DFT results

According to HSE06 hybrid DFT, Ta3NbRu2 [#12] (remark: doubtful: it includes the strain energy of another functional's geometry) has a formation energy of -0.40 eV per atom.

At the PBEsol+SOC level, Zr2GaB [#166] shows a density of states within about 0.2 eV of the Fermi level of 0.465 states/eV per atom and a mean Fermi velocity of 4.582 10⁵ m/s.

According to PET-OMat-S (machine-learned potential), Rb2TlAlCl6 [#123] (remark: without LO-TO splitting) has a highest zone-center phonon of 553 cm⁻¹.

According to TASK, CH3GeNO [#62] (pressurized to 4 GPa) has an electron effective mass of 1.22 electron masses.

At the GGA-PBEsol level, K2NiF4-type Sr2TiO4 shows a static dielectric constant of 59.4. In the lab, it shows a static permittivity of 50.

At the GGA-PBEsol level, Sc4ZnAuAg6 [#107] (remark: without LO-TO splitting) shows a highest zone-center phonon of 240 cm⁻¹.

At the PET-OMat-S (machine-learned potential) level, Nb5Mo4 [P-3m1] shows a volume of 17.1 Å³ per atom.

At the evGW0@r2SCAN level, kyanite (Al2SiO5) (+1.5% uniaxial strain parallel to [010]) shows a computed band gap of 9.00 eV. As measured, unstrained Al2SiO5 (kyanite, P-1) has a band gap of 9.4 eV (300 K, normal-incidence specular reflectance).

At the r2SCAN meta-GGA level, Rh6CoNiAl8 [#139] shows a lattice constant a of 4.185 Å, a lattice constant c of 23.39 Å, a density of 7.708 g/cm³, a mean distance to the nearest neighbour of 2.538 Å, a shortest distance from Ni to its first shell of neighbours of 2.491 Å and a longest distance from Ni to its first shell of neighbours of 2.491 Å.

According to r2SCAN meta-GGA, HgScAu [#63] has a formation energy of -0.62 eV per atom.

According to HSE06 hybrid DFT, CdAs2 [#98] (under biaxial strain of -1% in the (110) plane) has a strain normal to the (110) plane of 0.584 %.

According to HSE12s, TaSn2S6 [#148] (+0.75% [11-20]/[0001] shear strain) has a computed band gap of 0.00 eV.

At the GGA-PBEsol level, MgCd3STe3 [#156] shows a computed smallest direct gap of 0.797 eV.

At the SCAN level, SrPdNiBiSb [#129] shows a density of states within about 0.2 eV of the Fermi level of 0.512 states/eV per atom.

At the HSE06+D3 level, C4H5N3O2 [#1] (pressurized to 2 GPa) shows a longest distance from C to its first shell of neighbours of 1.403 Å and a change in volume of -10.08 %.

At the MS2 level, InNiSb [#216] shows a volume of 19.5 Å³ per atom.

At the GGA-PBEsol level, InAl3N4 [#6] (under biaxial strain of +1% in the (001) plane) shows a volume of 11.8 Å³ per atom.

At the MS-PBEl level, CoPd5 [#155] (pressurized to 12 GPa) shows a magnetic moment of 0.67 μB per atom.

According to GGA-PBEsol, SrSnSe2 [#26] has an elastic Debye temperature of 208.7 K.

At the r2SCAN meta-GGA level, Ba2Au4InSi3 [#115] shows a formation energy of -0.50 eV per atom.

According to GGA-PBEsol, Ag12NiIn3 [#123] (+1.2% uniaxial strain parallel to [001]) has a volume of 17.1 Å³ per atom.

According to TM, BeAs2 [#15] (pressurized to 8 GPa) has a computed smallest direct gap of 0.419 eV.

At the r2SCAN meta-GGA level, Cu2O [#224] (+4.5% [110]/[001] shear strain) shows an electron effective mass of 0.97 electron masses. In the lab, unstrained Cu2O (Pn-3m) shows an electron mass of 1 m_e.

At the DD-r2SCANH level, NaGeBiTe3 [#156] (+1% uniaxial strain parallel to [0001]) shows a computed smallest direct gap of 1.494 eV.

According to MACE-MPA-0 (machine-learned potential), Ti2NiLi5 [I4/mmm] (remark: doubtful: the cell is unstable against strain in DFT) has an elastic constant C11 of 39.32 GPa, an elastic constant C12 of 54.53 GPa, an elastic constant C13 of 20.16 GPa, an elastic constant C33 of 67.18 GPa and an elastic constant C44 of 20.84 GPa.

According to r2SCAN meta-GGA, Nb3Co2PtSi3 [#156] has a magnetic moment of 0.11 μB per atom.

At the HSE06 hybrid DFT level, TaPd3Si5 [#44] shows a density of states within about 0.2 eV of the Fermi level of 0.303 states/eV per atom.

According to revTPSS, spinel Sc2CdS4 has a volume of 22.4 Å³ per atom.

According to r2SCAN meta-GGA, Cs2RbAsF6 [Fm-3m] (-1.2% biaxial strain in the (110) plane) has a volume of 20.7 Å³ per atom.

According to DFT-LDA, Y2Co2CIn2 [C2/m] has a density of states within about 0.2 eV of the Fermi level of 0.638 states/eV per atom.

According to mBEEF, MgBe3S3Se [#25] has a formation energy of -1.18 eV per atom.

At the HSE06@PBE level, KSrCO3F [#187] (under biaxial strain of -1% in the (0001) plane) shows a computed smallest direct gap of 6.035 eV. As measured, unstrained KSrCO3F (P-6m2) has an optical gap of 6.36 eV (single crystal, UV transmission cut-off wavelength).